With LDA, we obtain for TiSnS3Se (P3m1) a G_H of 27.42 GPa, a VRH Young's modulus of 67.76 GPa, a C11 of 146.0 GPa, a C12 of 35.68 GPa, a C13 of 17.12 GPa and a C33 of 37.79 GPa.
Calculations on CuAlTe2 (I-42d) (+2.4% uniaxial strain along [110]) with SevenNet-l3i5 (machine-learned potential) yield a strain energy E_s of 2.878 meV per atom and a σ (uniaxial, tension positive) of 1.375 GPa.
Calculations on rhombohedral ordered Hf0.4Ti0.6N (R-3m) with PET-OMat-S (machine-learned potential) yield a V/N of 10.5 Å³ per atom.
With PBE, we obtain for a 2D slab of ordered BaSn0.5Ge0.5S2 (remark: doubtful) an electron affinity of 2.16 eV.
With PBEsol, we obtain for monoclinic ordered MnSe0.5Te0.5 (Cm) ((010) in-plane biaxial strain of +1%) a largest local magnetic moment (spin contribution) of 4.030 μB, a strain energy E_s of 0.776 meV per atom and an average in-plane stress (σ_xx + σ_yy)/2 (tensile > 0) of 0.541 GPa.
With PET-OMat-S (machine-learned potential), we obtain for monoclinic Al5GaP2Sb4 (Cm) a V/N of 26.8 Å³ per atom.
With optB88-vdW, we obtain for tetragonal ordered SrHf0.5Zr0.5O3 (I4/m) (remark: doubtful: it includes the strain energy of another functional's geometry) a heat of formation of -3.85 eV atom⁻¹.
Measurements on unstrained CaTiO3 (Pnma) find a volume of 11.18 Å³/atom (diffraction). Calculations on orthorhombic CaTiO3 (Pnma) (+2% biaxial strain in the (001) plane) with rigid-ion Morse (force field) yield a V/N of 11.5 Å³ per atom.
Calculations on monoclinic Li6Hf2O7 (lithium hafnium oxide) (C2/c) ((001) in-plane biaxial strain of -3%) with PBE yield a distance from lithium to the furthest atom in its first coordination sphere of 2.466 angstrom and a strain along the (001) plane normal of 1.617 %.
Calculations on cubic perovskite potassium cadmium fluoride with LDA+U yield a calculated energy gap of 2.73 eV.
With PBEsol, we obtain for TiNbCu6 (Pmm2) a heat of formation of -0.02 eV atom⁻¹.
In the lab, Si3N4 (P63/m) shows a Young's modulus of 317 GPa (ceramic, hot-pressed, MgO additive). In the lab, Si3N4 (phase not stated) shows a shear modulus of 120 GPa (ceramic, hot-pressed, porosity below 0.1%). With vdW-DF, we obtain for willemite-II silicon nitride a G_H of 151.7 GPa, a VRH Young's modulus of 374.3 GPa and a total energy with respect to the P63/m structure of 87.82 meV per atom.